Calculated properties

Formula, Symmetry, Case, Theory, Remark, Result, experiment
Mg2Co3Pd3C2, P-4m2, -, MACE-MPA-0 (machine-learned potential), -, elastic constant C44 38.13 GPa; Poisson's ratio (Hill average) 0.336; longitudinal speed of sound in a polycrystal 5.256 km/s; transverse speed of sound in a polycrystal 2.615 km/s; elastic Debye temperature 378.4 K, -
ordered In₀.₅Al₀.₅As₀.₅Sb₀.₅, P3m1, -, PBE, doubtful, elastic constant C44 20.47 GPa; Poisson's ratio (Hill average) 0.286; Vickers hardness (empirical estimate) 3.661 GPa; longitudinal speed of sound in a polycrystal 4.149 km/s; transverse speed of sound in a polycrystal 2.270 km/s; elastic Debye temperature 242.9 K, -
NbMoN₂, P6̄m2, -, MACE-MPA-0 (machine-learned potential), -, elastic constant C44 77.48 GPa; Poisson's ratio (Hill average) 0.351; longitudinal speed of sound in a polycrystal 7.470 km/s; transverse speed of sound in a polycrystal 3.577 km/s; elastic Debye temperature 546.3 K, -
In2BiSe4, P4/nnc, -, SevenNet-l3i5 (machine-learned potential), -, elastic constant C44 7.54 GPa; Poisson's ratio (Hill average) 0.242; longitudinal speed of sound in a polycrystal 2.282 km/s; transverse speed of sound in a polycrystal 1.331 km/s; elastic Debye temperature 137.9 K, -
Al₂GaSb₃, P3m1, -, SevenNet-0 (machine-learned potential), -, elastic constant C44 15.85 GPa; Poisson's ratio (Hill average) 0.337; Vickers hardness (empirical estimate) 2.577 GPa; longitudinal speed of sound in a polycrystal 3.939 km/s; transverse speed of sound in a polycrystal 1.952 km/s; elastic Debye temperature 209.4 K, -
Ti, Fm-3m, -, AM05, -, elastic constant C44 67.28 GPa; Poisson's ratio (Hill average) 0.357; longitudinal speed of sound in a polycrystal 5.956 km/s; transverse speed of sound in a polycrystal 2.805 km/s; elastic Debye temperature 366.7 K, "Ti (P63/mmc): Poisson's ratio 0.34 (>99% pure), longitudinal speed of sound 6130 m/s, or 6.13 km/s (293 K), transverse speed of sound 3182 m/s (293 K); Ti (α, A3, P63/mmc): Debye temperature 415 K"
wurtzite cadmium(II) telluride, P6₃mc, -, SevenNet-l3i5 (machine-learned potential), -, elastic constant C44 10.11 GPa; Poisson's ratio (Hill average) 0.361; longitudinal speed of sound in a polycrystal 3.074 km/s; transverse speed of sound in a polycrystal 1.434 km/s; elastic Debye temperature 145.1 K, "CdTe (cubic, F-43m): Debye temperature 162 K (300 K); CdTe (zincblende, F-43m): Poisson's ratio 0.41, longitudinal speed of sound 3.4 km/s (300 K), transverse speed of sound 1.7 km/s (300 K)"
Ce₂AsO₂, I4/mmm, -, SevenNet-0 (machine-learned potential), -, elastic constant C44 17.69 GPa; Poisson's ratio (Hill average) 0.333; longitudinal speed of sound in a polycrystal 4.259 km/s; transverse speed of sound in a polycrystal 2.134 km/s; elastic Debye temperature 267.8 K, -
Mg₂Ge₂N₃Cl₃, R3, -, PET-OMAD-S (machine-learned potential), -, elastic constant C44 13.14 GPa; Poisson's ratio (Hill average) 0.318, -
Ti₂LuS₄I, P4/mmm, -, SevenNet-l3i5 (machine-learned potential), -, elastic constant C44 8.72 GPa, -
ordered NbAs₀.₅P₀.₅, P6̄m2, -, MACE-MPA-0 (machine-learned potential), -, elastic constant C44 144.5 GPa; Poisson's ratio (Hill average) 0.248; longitudinal speed of sound in a polycrystal 6.706 km/s; transverse speed of sound in a polycrystal 3.884 km/s; elastic Debye temperature 505.4 K, -
cadmium monosulfide, P3₂21, -, r2SCAN+rVV10, doubtful: the cell is unstable against strain in DFT, elastic constant C44 43.23 GPa; Poisson's ratio (Hill average) 0.299; longitudinal speed of sound in a polycrystal 4.854 km/s; transverse speed of sound in a polycrystal 2.599 km/s; elastic Debye temperature 317.9 K, "CdS (P63mc): longitudinal speed of sound 4.5 km/s (single crystal, 300 K, piezoelectrically active mode), Debye temperature 219 K; CdS (hexagonal, P63mc): Poisson's ratio 0.38 (293 K, polycrystal average from single-crystal data); CdS (hexagonal, point group 6mm, P63mc): transverse speed of sound 1800 m/s (single crystal, shear mode)"
TiTaN₂, P6̄m2, -, MACE-MPA-0 (machine-learned potential), -, elastic constant C44 52.62 GPa; Poisson's ratio (Hill average) 0.320; longitudinal speed of sound in a polycrystal 6.826 km/s; transverse speed of sound in a polycrystal 3.512 km/s; elastic Debye temperature 536.5 K, -
ZnNiLa₂S₆, R3̄, -, PET-OMAD-S (machine-learned potential), -, elastic constant C44 16.45 GPa; Poisson's ratio (Hill average) 0.373; longitudinal speed of sound in a polycrystal 4.490 km/s; transverse speed of sound in a polycrystal 2.023 km/s; elastic Debye temperature 253.9 K, -
HfTiWC, P-6m2, -, MACE-MPA-0 (machine-learned potential), -, elastic constant C44 57.12 GPa; Poisson's ratio (Hill average) 0.355; longitudinal speed of sound in a polycrystal 4.698 km/s; transverse speed of sound in a polycrystal 2.226 km/s; elastic Debye temperature 302.4 K, -
strontium orthoplumbate, I4/mmm, 4 GPa, PET-OMat-S (machine-learned potential), -, elastic constant C44 52.57 GPa; Poisson's ratio (Hill average) 0.286; longitudinal speed of sound in a polycrystal 5.325 km/s; transverse speed of sound in a polycrystal 2.916 km/s; elastic Debye temperature 382.9 K, -
chalcopyrite magnesium germanium diarsenide, -, using the MgSiAs₂ cell parameters, MACE-MPA-0 (machine-learned potential), -, elastic constant C44 30.15 GPa; Poisson's ratio (Hill average) 0.385; longitudinal speed of sound in a polycrystal 4.682 km/s; transverse speed of sound in a polycrystal 2.022 km/s; elastic Debye temperature 235.6 K, -
LaYSc2O6, P-3m1, -, MACE-MPA-0+D3(BJ) (machine-learned potential), -, elastic constant C44 79.94 GPa; Poisson's ratio (Hill average) 0.314; longitudinal speed of sound in a polycrystal 6.899 km/s; transverse speed of sound in a polycrystal 3.592 km/s; elastic Debye temperature 493.4 K, -
ordered Hg₀.₆Zn₀.₄S₀.₆Se₀.₄, R3m, -, SevenNet-l3i5 (machine-learned potential), -, elastic constant C44 13.97 GPa; Poisson's ratio (Hill average) 0.360; longitudinal speed of sound in a polycrystal 3.387 km/s; transverse speed of sound in a polycrystal 1.585 km/s; elastic Debye temperature 180.1 K, -
ordered Sn₀.₁₂₅Ge₀.₁₂₅Si₀.₇₅, P4̄2m, -, PBE, -, elastic constant C44 62.87 GPa; Poisson's ratio (Hill average) 0.217; Vickers hardness (empirical estimate) 7.940 GPa; longitudinal speed of sound in a polycrystal 6.617 km/s; transverse speed of sound in a polycrystal 3.979 km/s; elastic Debye temperature 464.2 K, -
MnNiC2O6, R-3, -, PBEsol, -, elastic constant C44 49.08 GPa; largest spin moment on one atom 4.073 μB; Poisson's ratio (Hill average) 0.304; longitudinal speed of sound in a polycrystal 6.971 km/s; transverse speed of sound in a polycrystal 3.699 km/s; elastic Debye temperature 584.2 K, -
cubic VBaO₃, -, -, PBE, -, elastic constant C44 127.9 GPa; Poisson's ratio (Hill average) 0.220; longitudinal speed of sound in a polycrystal 6.781 km/s; transverse speed of sound in a polycrystal 4.065 km/s; elastic Debye temperature 574.9 K, -
ordered In₁.₅Ga₀.₅NAs, P3m1, -, MACE-MPA-0 (machine-learned potential), -, elastic constant C44 26.81 GPa; Poisson's ratio (Hill average) 0.317; Vickers hardness (empirical estimate) 4.731 GPa; longitudinal speed of sound in a polycrystal 4.447 km/s; transverse speed of sound in a polycrystal 2.303 km/s; elastic Debye temperature 279.1 K, -
GaFe₂Si, P6̄m2, -, MACE-MPA-0 (machine-learned potential), -, elastic constant C44 69.52 GPa; Poisson's ratio (Hill average) 0.268; longitudinal speed of sound in a polycrystal 6.192 km/s; transverse speed of sound in a polycrystal 3.486 km/s; elastic Debye temperature 478.9 K, -
AlSc₂N₃, P3̄m1, -, MACE-MPA-0 (machine-learned potential), -, elastic constant C44 133.9 GPa; Poisson's ratio (Hill average) 0.227; longitudinal speed of sound in a polycrystal 9.824 km/s; transverse speed of sound in a polycrystal 5.837 km/s; elastic Debye temperature 878.6 K, -
Co3Ag3Sn2, R3m, -, MACE-MPA-0 (machine-learned potential), -, elastic constant C44 20.44 GPa; Poisson's ratio (Hill average) 0.401; longitudinal speed of sound in a polycrystal 3.461 km/s; transverse speed of sound in a polycrystal 1.409 km/s; elastic Debye temperature 182.8 K, -
NbZrBSi, R3m, -, PET-OMat-S (machine-learned potential), -, elastic constant C44 112.2 GPa; Poisson's ratio (Hill average) 0.294; longitudinal speed of sound in a polycrystal 6.551 km/s; transverse speed of sound in a polycrystal 3.537 km/s; elastic Debye temperature 469.2 K, -
SnTaSr₂O₆, P4/mmm, -, MACE-MPA-0 (machine-learned potential), -, elastic constant C44 55.37 GPa, -
HgBaF₄, R3̄m, -, PET-MAD-S 1.6 (machine-learned potential), -, elastic constant C44 24.85 GPa, -
fcc copper, -, -, TPSS, -, elastic constant C44 99.35 GPa; Poisson's ratio (Hill average) 0.335; longitudinal speed of sound in a polycrystal 5.208 km/s; transverse speed of sound in a polycrystal 2.593 km/s; elastic Debye temperature 384.7 K, "C44 75.4 GPa (single crystal, 298 K, adiabatic), Poisson's ratio 0.35 (298 K), longitudinal speed of sound 4700 m/s (mean value), transverse speed of sound 2260 m/s (mean value), Debye temperature 315 K (fcc)"
lithium iron(II) phosphate, R3̄, -, PET-OMat-S (machine-learned potential), not the ground state, elastic constant C44 9.04 GPa; Poisson's ratio (Hill average) 0.369; longitudinal speed of sound in a polycrystal 5.809 km/s; transverse speed of sound in a polycrystal 2.648 km/s; elastic Debye temperature 389.1 K, -
lithium hexafluoromanganate(IV), P4₂/mnm, -, PET-OMat-S+D3(BJ) (machine-learned potential), -, elastic constant C44 31.36 GPa; Poisson's ratio (Hill average) 0.263; longitudinal speed of sound in a polycrystal 5.514 km/s; transverse speed of sound in a polycrystal 3.126 km/s; elastic Debye temperature 474.1 K, -